Computed values

| Formula | Symmetry | Case | Functional | Result | expt. |
|---|---|---|---|---|---|
| Si11GeN16 | P1 | -1% uniaxial strain along [001] | DFT-r2SCAN | lattice constant a 5.658 Å; lattice constant b 7.777 Å; lattice constant c 7.705 Å; density 3.411 g/cm³; mean distance to the nearest neighbour 1.728 Å; shortest distance from N to its first shell of neighbours 1.709 Å | - |
| InHg3O2 | Pmma | - | DFT-PBE | lattice constant a 7.152 Å; lattice constant b 6.342 Å; lattice constant c 6.113 Å; density 8.967 g/cm³; mean distance to the nearest neighbour 2.254 Å | - |
| Ag4Cr2O5 | Fddd | - | PBE+U | lattice constant a 5.964 Å; lattice constant b 8.555 Å; lattice constant c 23.76 Å | - |
| Cd2Zn8S8TeSe | Pm | uniaxial strain ∥ [100]: +1.5% | DFT-PBEsol | lattice constant a 6.876 Å; lattice constant b 3.900 Å; lattice constant c 16.24 Å; density 4.663 g/cm³; mean distance to the nearest neighbour 2.360 Å; shortest distance from S to its first shell of neighbours 2.299 Å | - |
| Ba2TiPbO6 | Amm2 | - | DFT-PBEsol | lattice constant a 8.118 Å; lattice constant b 5.921 Å; lattice constant c 5.990 Å; density 7.218 g/cm³; mean distance to the nearest neighbour 2.118 Å; shortest distance from Ti to its first shell of neighbours 1.829 Å | - |
| rutile CrO2 | P42/mnm | started as rutile | DFT-PBEsol | lattice constant a 4.397 Å; lattice constant c 2.890 Å; density 4.993 g/cm³; mean distance to the nearest neighbour 1.886 Å; shortest distance from Cr to another atom 1.886 Å | a = 4.41 Å, density 4.89 g/cm³ (rutile, X-ray density) |
| YSc2N3 | C2/m | +2% equibiaxial strain in (100) | DFT-r2SCAN | lattice constant a 16.97 Å; lattice constant b 3.351 Å; lattice constant c 5.807 Å; density 4.728 g/cm³; mean distance to the nearest neighbour 2.312 Å; shortest distance from N to its first shell of neighbours 2.290 Å | - |
| RbMn3F10 | Pmma | - | PBE+U | lattice constant a 7.736 Å; lattice constant b 7.287 Å; lattice constant c 6.995 Å | - |
| MgZn6Se7 | R3m | +0.8% equibiaxial strain in (0001) | DFT-PBE | lattice constant a 4.112 Å; lattice constant c 69.74 Å; density 4.728 g/cm³; mean distance to the nearest neighbour 2.491 Å; shortest distance from Se to its first shell of neighbours 2.482 Å; longest distance from Se to its first shell of neighbours 2.601 Å | - |
| PbCd3Se4 | Cm | +2.4% biaxial strain in the (100) plane | DFT (LDA) | lattice constant a 14.96 Å; lattice constant b 4.441 Å; lattice constant c 7.147 Å; density 6.343 g/cm³; mean distance to the nearest neighbour 2.650 Å; shortest distance from Cd to its first shell of neighbours 2.591 Å | - |
| ordered In0.5Ga0.5Se | - | two-dimensional (2D) nanosheet | DFT-r2SCAN | lattice constant a 3.895 Å; mean distance to the nearest neighbour 2.562 Å; height between the outermost atoms 5.070 Å; shortest distance from Ga to its first shell of neighbours 2.508 Å; longest distance from Ga to its first shell of neighbours 2.621 Å | - |
| K4MgNi3F12 | Im-3m | - | PBE+U | lattice constant a 8.119 Å | - |
| B4AsSb3 | Cm | at 0.5 GPa | DFT-r2SCAN | lattice constant a 12.03 Å; lattice constant b 3.632 Å; lattice constant c 6.295 Å; density 5.925 g/cm³; mean distance to the nearest neighbour 2.170 Å; mean distance from the B site to its 4 nearest neighbours 2.226 Å | - |
| C15 NaAu2 | - | P = 5 GPa | DFT-PBEsol | lattice constant a 7.711 Å; density 12.08 g/cm³; mean distance to the nearest neighbour 2.883 Å; shortest distance from Au to its first shell of neighbours 2.726 Å; longest distance from Au to its first shell of neighbours 2.726 Å; change in volume -4.877 % | NaAu2 (C15 (Cu2Mg type), Fd-3m) at ambient pressure: a = 7.79 Å |
| HfTiV2O8 | Pm | -3% equibiaxial strain in (001) | DFT-PBEsol | lattice constant a 5.684 Å; lattice constant b 3.684 Å; lattice constant c 9.285 Å; density 3.897 g/cm³; mean distance to the nearest neighbour 1.821 Å; shortest distance from Hf to its first shell of neighbours 1.911 Å | - |
| Fe5Co2PtNi2 | P4/mmm | P = 6 GPa | DFT-PBE | lattice constant a 2.947 Å; lattice constant c 13.44 Å; density 10.09 g/cm³; mean distance to the nearest neighbour 2.456 Å; mean distance from the Pt site to its 14 nearest neighbours 2.752 Å | - |
| Ca4HfN4 | P-1 | -1% equibiaxial strain in (100) | DFT-r2SCAN | lattice constant a 6.127 Å; lattice constant b 6.048 Å; lattice constant c 9.175 Å; density 4.372 g/cm³; mean distance to the nearest neighbour 2.219 Å; shortest distance from N to its first shell of neighbours 2.036 Å | - |
| Hf3Zr2TiN6 | Cm | - | DFT-PBE | lattice constant a 13.96 Å; lattice constant b 3.191 Å; lattice constant c 6.383 Å; density 10.19 g/cm³; mean distance to the nearest neighbour 2.223 Å; β of the conventional cell 103.1 ° | - |
| Ti7V | P-6m2 | -1% equibiaxial strain in (0001) | DFT-PBEsol | lattice constant a 2.845 Å; lattice constant c 18.38 Å; density 4.974 g/cm³; mean distance to the nearest neighbour 2.802 Å; shortest distance from V to its first shell of neighbours 2.729 Å; longest distance from V to its first shell of neighbours 2.845 Å | - |
| TaW6Mo | P2/m | - | DFT-PBEsol | lattice constant a 2.742 Å; lattice constant b 4.477 Å; lattice constant c 10.38 Å; density 18.05 g/cm³; mean distance to the nearest neighbour 2.720 Å; β of the conventional cell 95.05 ° | - |
| ordered Hf0.5Zr1.5V | Fd-3m | - | DFT-PBE | lattice constant a 12.36 Å | - |
| VMoO5 (vanadyl molybdate) | I4mm | - | DFT-r2SCAN | lattice constant a 5.073 Å; lattice constant c 8.900 Å; density 3.290 g/cm³; mean distance to the nearest neighbour 1.809 Å | - |
| Fe3Ni4Hg | Pmmm | +1.6% equibiaxial strain in (001) | DFT-PBE | lattice constant a 3.706 Å; lattice constant b 3.783 Å; lattice constant c 7.189 Å; density 9.932 g/cm³; mean distance to the nearest neighbour 2.515 Å; shortest distance from Fe to its first shell of neighbours 2.455 Å | - |
| DyFeAl | Amm2 | - | DFT-PBE | lattice constant a 8.701 Å; lattice constant b 5.394 Å; lattice constant c 9.208 Å | - |
| HfZr2MoC2N2 | Cm | +0.75% biaxial strain in the (001) plane | DFT-r2SCAN | lattice constant a 12.56 Å; lattice constant b 3.215 Å; lattice constant c 5.535 Å; density 8.466 g/cm³; mean distance to the nearest neighbour 2.244 Å; shortest distance from C to its first shell of neighbours 2.212 Å | - |
| Ti2GeSi3 | P2/c | +2% biaxial strain in the (001) plane | DFT-r2SCAN | lattice constant a 4.934 Å; lattice constant b 8.494 Å; lattice constant c 4.932 Å; density 4.685 g/cm³; mean distance to the nearest neighbour 2.559 Å; shortest distance from Ti to its first shell of neighbours 2.564 Å | - |
| FePtPdNi | Pmmm | at 8 GPa | DFT-PBE | lattice constant a 3.623 Å; lattice constant b 3.798 Å; lattice constant c 3.821 Å; density 13.14 g/cm³; mean distance to the nearest neighbour 2.625 Å; shortest distance from Ni to its first shell of neighbours 2.625 Å | - |
| TiNiGeSi | Pm | -0.8% biaxial strain in the (001) plane | DFT-PBEsol | lattice constant a 5.895 Å; lattice constant b 2.860 Å; lattice constant c 6.554 Å; density 6.231 g/cm³; mean distance to the nearest neighbour 2.404 Å; shortest distance from Ti to its first shell of neighbours 2.561 Å | - |
| orthorhombic tridymite (SiO2) | C2221 | - | DFT-PBE | lattice constant a 5.051 Å; lattice constant b 8.921 Å; lattice constant c 8.392 Å; density 2.111 g/cm³; mean distance to the nearest neighbour 1.620 Å; shortest distance from Si to another atom 1.616 Å | a = 5.034, b = 8.755, c = 8.212 Å (diffraction, on the paper's own axes), density 2.26 g/cm³ (α-tridymite) |
| SrPbRu2O6 | I-42m | -1% equibiaxial strain in (110) | DFT-PBEsol | lattice constant a 5.494 Å; lattice constant c 7.861 Å; density 8.302 g/cm³; mean distance to the nearest neighbour 2.076 Å; shortest distance from O to its first shell of neighbours 1.962 Å; longest distance from O to its first shell of neighbours 1.999 Å | - |
| HfSiO4 | Fmmm | - | DFT-r2SCAN | lattice constant a 5.548 Å; lattice constant b 13.48 Å; lattice constant c 14.99 Å; density 3.207 g/cm³; mean distance to the nearest neighbour 1.716 Å; shortest distance from Hf to its first shell of neighbours 1.904 Å | HfSiO4 (hafnon (zircon type), I41/amd): density 6.97 g/cm³ |
| SrCoNO2 | P4/mmm | - | DFT-PBEsol | lattice constant a 3.991 Å; lattice constant c 3.427 Å; density 5.857 g/cm³; mean distance to the nearest neighbour 2.010 Å | - |